When Hg4SeTe3 (space group P-43m) (-2.4% uniaxial strain along [111]) is calculated with GGA-PBE (remark: without LO-TO splitting), the highest optical phonon frequency at Γ is 140 1/cm.

When Sb2TeSe (space group P3m1) is calculated with rev-vdW-DF2, the ΔEf is -0.16 eV per atom.

We ran LDA on tetragonal La2TiFeO6 (space group #123) (on the lattice of La2TiScO6) and found that its electronic density of states near the Fermi level (within about 0.2 eV) is 0.418 states/eV per atom, its degree of spin polarisation around EF is -51.78 % and its largest atomic spin magnetic moment is 1.942 μB.

When diamond cubic silicon (space group #227) is calculated with optB86b-vdW, the calculated minimum direct band gap is 2.581 eV. In experiments on Si (Fd-3m), the smallest direct gap is 3.48 eV.

We ran GGA-PBE on K4SnS4 (space group P-43m) (+0.75% biaxial strain in the (001) plane) and found that its ρ is 2.329 g/cc, its average nearest-neighbor distance ⟨dNN⟩ is 2.797 Å, its minimum distance from Sn to its nearest neighbors is 2.435 Å, its maximum first-shell bond length around tin is 2.435 Å and its strain along the (001) plane normal is -0.485 %.

When trigonal RbAgI2 (space group #164) is calculated with PET-OMat-S (machine-learned potential), the volume per atom is 38.8 A^3/atom.

We ran GGA-PBE on monoclinic Fe3Ni3AsP2 (space group #6) and found that its ΔEf is -0.39 eV per atom.

We ran GGA-PBE on trigonal Ru2RhPt (space group #156) (-1.2% uniaxial strain along [1-100]) and found that its calculated band gap Eg is 0.00 eV.

We ran Tersoff (force field) on trigonal CSi3 (space group #156) and found that its volume per atom is 14.6 A^3/atom.

When monoclinic ZnGeO3 (zinc metagermanate) (space group #12) is calculated with GGA-PBE, the ρ is 5.639 g/cc, the average nearest-neighbor distance ⟨dNN⟩ is 1.874 Å, the unit-cell edge length a is 12.51 Å, the b-axis length is 3.036 Å, the unit-cell edge length c is 5.978 Å and the cell angle beta (conventional cell) is 105.3 deg.

When gamma-gallium(II) selenide is calculated with rVV10 (remark: doubtful: it includes the strain energy of another functional's geometry), the ΔEf is -0.55 eV per atom. Experimentally, GaSe (P-6m2) has a formation enthalpy of -159 kJ/mol, or -0.824 eV/atom (298 K).

We ran r2SCAN+rVV10 on hexagonal ordered W0.5Mo0.5Se2 (space group #187) and found that its volume per atom is 20.7 A^3/atom.

When cubic MoCo2 (space group #227) (-1.2% biaxial strain in the (001) plane) is calculated with rev-vdW-DF2, the net magnetic moment μ is 0.32 μ_B/atom.

We ran HSEsol on cesium hexaiodostannate(IV) double perovskite (+1.5% biaxial strain in the (001) plane) and found that its calculated minimum direct band gap is 0.625 eV.

We ran GGA-PBE on trigonal ordered Sn0.25Ge0.25Si0.5O2 (space group #156) (remark: doubtful: it includes the strain energy of another functional's geometry) and found that its ΔEf is -1.84 eV per atom.

We ran AM05 on cubic zinc telluride and found that its volume per atom is 28.2 A^3/atom. When it is measured, the volume is 28.08 Å³/atom (diffraction).

When germanium-III (+2.4% uniaxial strain along [110]) is calculated with Tersoff (force field), the volume per atom is 21.9 A^3/atom. In the lab, unstrained Ge (P43212) shows a volume of 20.45 Å³/atom (diffraction).

When trigonal ordered Ga0.5Al0.5As0.5Sb0.5 (space group #156) (-1.6% uniaxial strain along [0001]) is calculated with HSE06@PBE, the calculated band gap Eg is 0.73 eV.

We ran HSE on tetragonal RbFeBr4 (space group #123) and found that its largest atomic spin magnetic moment is 3.893 μB.

We ran MACE-MPA-0 (machine-learned potential) on InAlPSb (space group P3m1) and found that its B0 is 58 GPa.

We ran SCAN on rhombohedral Bi2FeAlO6 (space group #146) and found that its net magnetic moment μ is 0.50 μ_B/atom.

We ran r²SCAN on monoclinic Ga6N5P (space group #8) (+4.5% uniaxial strain along [010]) and found that its strain-induced change in total energy is 18.92 meV atom⁻¹ and its stress along the uniaxial loading direction (positive for tension) is 10.51 GPa.

When orthorhombic NaLi2VO4 (space group #31) is calculated with PBE+U, the ΔEf is -2.45 eV per atom.

We ran GGA-PBEsol on cubic Cr3Si (trichromium silicide) (space group #223) and found that its volume per atom is 11.1 A^3/atom. In experiments on it, the volume is 11.81 Å³/atom (diffraction).